DFT results

Q: What does HSEsol give for vacancy-ordered double perovskite SnCs$_2$I$_6$ (+1.5% biaxial strain in the (001) plane, other dimensions held)?
A: The calculated VBM–CBM gap is 0.72 eV.

Task: estimate the PBE result for tetragonal FeNi$_3$ (I4/mmm, tetragonal) (-0.75% uniaxial strain along [110]).
Answer: calculated VBM–CBM gap 0.00 eV

Q: What does Stillinger-Weber (force field) give for ordered Cd₀.₅Hg₀.₅S₀.₂₅Se₀.₂₅Te₀.₅ (Pmm2)?
A: The minimum optical phonon frequency ω$_{min}$ at the Γ point (imaginary modes negative) is 51.48 1/cm.

Q: What does AM05 give for cubic Zn$_3$P$_2$ (Pn$\bar{3}$m, cubic)?
A: The volume per atom is 17.7 A^3/atom.
Experiment gives Zn3P2 (P42/nmc) a volume of 18.59 Å³/atom (diffraction).

Q: What does PET-OMat-S (machine-learned potential) give for tetragonal ZrHfPb$_2$O$_6$ (P4mm, tetragonal) (-1% biaxial strain in the (100) plane)?
A: The volume per atom is 14.5 A^3/atom.

Task: estimate the HSE03 result for B1 SrS (+3% uniaxial strain along [001]).
Answer: calculated direct gap E$_g$,dir 3.755 eV
Experiment gives unstrained SrS (NaCl type, Fm-3m) a smallest direct gap of 4.83 eV (single crystal, 2 K, direct gap at X point).

Task: estimate the Tersoff (force field) result for low quartz (SiO$_2$) (+1% biaxial strain in the (0001) plane, other dimensions held).
Answer: E$_{strain}$ 1.356 meV atom⁻¹ and average in-plane stress (σ$_{xx}$ + σ$_{yy}$)/2 (tensile > 0) 1.605 GPa

Task: estimate the PBE result for rhombohedral SnSrSe$_2$ (R$\bar{3}$m, rhombohedral).
Answer: directional harmonic mean hole mass ⟨1/m$_h$*⟩⁻¹ 0.332 m0

Q: What does SevenNet-l3i5+D3(BJ) (machine-learned potential) give for orthorhombic In$_2$NP (Pmc2$_1$, orthorhombic) (-1% uniaxial strain along [100])?
A: The E$_{strain}$ is 0.420 meV atom⁻¹ and the tension-positive uniaxial stress is -0.679 GPa.

Q: What does HSE06 give for an isolated sheet of HgCdCl$_4$?
A: The calculated VBM–CBM gap is 3.95 eV.

Q: What does PBEsol give for 4H-SiC (P63mc) (+1% biaxial strain in the (0001) plane)?
A: The cell length a is 3.110 angstrom, the unit cell dimension c is 10.06 angstrom, the mass per unit volume is 3.159 g/cc, the mean nearest-neighbour distance is 1.895 angstrom, the d$_{min}$(Si–first shell) is 1.892 angstrom and the maximum distance from Si to its first-shell neighbors is 1.901 angstrom.
In experiments on unstrained SiC (4-layer polytype, P63mc), the density is 3.21 g/cm³ (ceramic, sintered, mixed 4H/6H, powder with 0.6 wt% O). In experiments on unstrained SiC (4H, P63mc), a = 3.08 Å (may contain about 1 at% Al, X-ray diffraction).

Task: estimate the PBE+D3(BJ) result for rhombohedral Bi$_2$Sb$_2$Se$_3$Te$_3$ (R3m, rhombohedral) (+1% uniaxial strain along [1-100]).
Answer: cell length a 4.235 angstrom, unit cell dimension c 58.03 angstrom, mass per unit volume 7.123 g/cc, mean nearest-neighbour distance 2.983 angstrom, d$_{min}$(Sb–first shell) 2.981 angstrom and maximum distance from Sb to its first-shell neighbors 3.026 angstrom

Q: What does PBEsol give for rhombohedral TlSbPBr (R3m, rhombohedral) (-0.8% biaxial strain in the (0001) plane)?
A: The strain perpendicular to the (0001) plane is 1.044 %.

Q: What does PBE give for an isolated sheet of VSSe (-1% biaxial strain in its plane)?
A: The net magnetic moment μ is 0.33 Bohr magnetons per atom.

Q: What does PET-MAD-S 1.6 (machine-learned potential) give for hexagonal NbTaN$_2$ (P$\bar{6}$, hexagonal) (+3% biaxial strain in the (0001) plane)?
A: The volume per atom is 12.1 A^3/atom.

Q: What does vdW-DF give for monoclinic InScN$_2$ (C2/m, monoclinic) (remark: doubtful: it includes the strain energy of another functional's geometry)?
A: The formation energy from the elements is -0.93 eV per atom.

Task: estimate the r2SCAN result for Zr2Ir (I4/mcm) (-0.5% biaxial strain in the (001) plane).
Answer: strain perpendicular to the (001) plane 0.372 %

Q: What does PBE+U give for tetragonal Sn$_3$CuO$_4$ (P4mm, tetragonal) (at 3 GPa)?
A: The net magnetic moment μ is 0.12 Bohr magnetons per atom.

Q: What does PBEsol give for a sheet of MnP2GeS6?
A: The mean nearest-neighbour distance is 2.162 angstrom, the vertical distance between the top and bottom atoms is 3.258 angstrom, the cell length a is 6.114 angstrom and the first-shell ⟨d⟩ at the S site is 2.043 angstrom.

Q: What does PBEsol give for tetragonal ScGa$_2$InN$_4$ (P$\bar{4}$2m, tetragonal) (+2% uniaxial strain along [100], other dimensions held)?
A: The E$_{strain}$ is 3.069 meV atom⁻¹ and the tension-positive uniaxial stress is 3.972 GPa.

Task: estimate the r2SCAN result for trigonal InAg$_3$ (P$\bar{3}$m1, trigonal) (+1.2% biaxial strain in the (0001) plane).
Answer: cell length a 3.064 angstrom, unit cell dimension c 9.423 angstrom, mass per unit volume 9.503 g/cc, mean nearest-neighbour distance 2.913 angstrom, d$_{min}$(In–first shell) 3.014 angstrom and maximum distance from In to its first-shell neighbors 3.064 angstrom

Task: estimate the PBE result for tetragonal NiLiO$_2$ (P4/mmm, tetragonal) (-0.75% biaxial strain in the (110) plane).
Answer: net magnetic moment μ 0.04 Bohr magnetons per atom

Q: What does RPBE give for tetragonal HfAl$_2$SnO$_6$ (P4/mmm, tetragonal) (remark: doubtful)?
A: The directional harmonic mean hole mass ⟨1/m$_h$*⟩⁻¹ is 0.378 m0.

Task: estimate the PBEsol result for rhombohedral MnCoO$_3$ (R$\bar{3}$, rhombohedral) (+3% uniaxial strain along [0001]).
Answer: cell length a 4.769 angstrom, unit cell dimension c 14.06 angstrom, mass per unit volume 5.824 g/cc, mean nearest-neighbour distance 1.875 angstrom, d$_{min}$(O–first shell) 1.858 angstrom and maximum distance from O to its first-shell neighbors 2.129 angstrom
In experiments on unstrained MnCoO3 (ilmenite, R-3), a = 4.933, c = 13.71 Å (298 K).

Q: What does PBE give for hexagonal WS$_2$ (P6$_3$/mmc, hexagonal) (+3.6% biaxial strain in the (0001) plane)?
A: The electron effective mass m* is 0.41 m0.

Q: What does PBE give for monoclinic Zn$_2$Mg$_2$Se$_3$Te (Cm, monoclinic)?
A: The formation energy from the elements is -0.88 eV per atom.

Q: What does LDA give for tetragonal Ag$_2$NaPS$_4$ (I$\bar{4}$, tetragonal)?
A: The mass per unit volume is 3.907 g/cc and the mean nearest-neighbour distance is 2.235 angstrom.

Q: What does WC give for orthorhombic PbCdTi$_2$ (Pmmm, orthorhombic) (remark: without LO-TO splitting)?
A: The ω$_{max}$(Γ) is 230 1/cm.

Q: What does PBE give for orthorhombic Al$_3$Cu$_2$Ir (Fmm2, orthorhombic)?
A: The electronic density of states near the Fermi level (within about 0.2 eV) is 0.381 states/eV per atom.

Q: What does r2SCAN give for Ni2In-type Co$_2$Ge (at 4.5 GPa)?
A: The calculated VBM–CBM gap is 0.00 eV.
In experiments on Co2Ge (hexagonal, P63/mmc) at ambient pressure, the band gap is 0 eV (metallic, no gap).

Q: What does PBEsol give for tetragonal Fe$_2$CaS$_4$ (I4$_1$/amd, tetragonal)?
A: The net magnetic moment μ is 0.00 Bohr magnetons per atom.

Q: What does PBEsol give for rhombohedral BiNbNa$_2$O$_6$ (R3, rhombohedral) (remark: doubtful)?
A: The electron effective mass m* is 0.59 m0.